Simulation summary

Calculations on Hg₃STe₂ (space group Imm2) with r²SCAN yield an a-axis lattice constant of 4.506 angstrom, a unit-cell parameter b of 13.54 angstrom, a lattice parameter c of 6.312 angstrom, a mass per unit volume of 7.668 g cm⁻³ and an average distance from each atom to its closest neighbor of 2.662 angstrom.

With GAM, we obtain for chalcopyrite MgSiN2 (space group I-42d) (+1.5% uniaxial strain along [110]) a ΔE vs. the undeformed cell of 1.500 meV atom⁻¹ and a uniaxial tensile stress (negative in compression) of 3.097 GPa.

With PET-MAD-S 1.6 (machine-learned potential), we obtain for Ta₃ZrC₄ (space group P6̄m2) a C44 of 127.2 GPa, a VRH Poisson's ratio of 0.258, a polycrystalline longitudinal sound velocity of 5.860 km/s, a v_t (polycrystal) of 3.346 km/s and a θ_D from the mean sound velocity of 489.4 K.

With PET-OMat-S+D3(BJ) (machine-learned potential), we obtain for MgCd₆SeTe₆ (space group R3m) a Hill shear modulus of 12.09 GPa, an E_Hill of 32.94 GPa, a C11 of 60.09 GPa, a C12 of 32.34 GPa, a C13 of 27.32 GPa and a C33 of 65.49 GPa.

With GGA-PBEsol, we obtain for RuIrGa₂ (space group Fm3̄m) a volume of 13.5 Å^3/atom.

Calculations on Na₂ZnO₂ (space group I4/mmm) with LDA yield an electron band mass of 0.48 m0.

Calculations on CsRbLi₂ZrSe₄ (space group P2) with r²SCAN+D3(BJ) yield a hole effective mass (harmonic mean over directions) of 1.007 m0.

With GGA-PBEsol, we obtain for zinc-blende InSb (+3% biaxial strain in the (111) plane) (remark: without LO-TO splitting) a highest Γ-point phonon frequency of 167 1/cm. In the lab, unstrained InSb (zincblende, F-43m) shows a highest zone-centre phonon of 179.6 cm⁻¹ (300 K, polarized micro-Raman).

With r²SCAN, we obtain for Au₂Cu (space group P1̄) a volume of 15.6 Å^3/atom.

Calculations on In₆NP₂As₃ (space group P3m1) with HSEsol yield a computed energy band gap of 0.00 eV.

Calculations on φ-AgIn₂ (space group I4/mcm) (at 1 GPa) with GGA-PBEsol yield an average DOS within approximately ±0.2 eV of the Fermi level of 0.387 states/eV per atom.

Calculations on AuBSe₂ (space group I4̄2d) with GGA-PBEsol yield a formation energy of 0.07 eV atom⁻¹.

Calculations on PtCu₃ (space group Pm3̄m) (+1% uniaxial strain along [110]) with rMGGAC yield a computed energy band gap of 0.00 eV. Experimentally, unstrained PtCu3 (ordered L1_2, Pm-3m) has a band gap of 0 eV (metallic, no gap).

Calculations on Mo₂NiRh (space group Cmmm) with LDA (VWN) yield an average DOS within approximately ±0.2 eV of the Fermi level of 0.888 states/eV per atom and a Fermi velocity averaged over the Fermi surface of 3.621 10⁵ m/s.

Calculations on ZnZrRuRh (space group F4̄3m) with PET-OMat-S (machine-learned potential) yield a polycrystalline longitudinal sound velocity of 5.061 km/s, a v_t (polycrystal) of 2.481 km/s and a θ_D from the mean sound velocity of 331.8 K.

Calculations on HgBe₃S₂Se₂ (space group Cmm2) with HISS yield a K_0 of 83 GPa.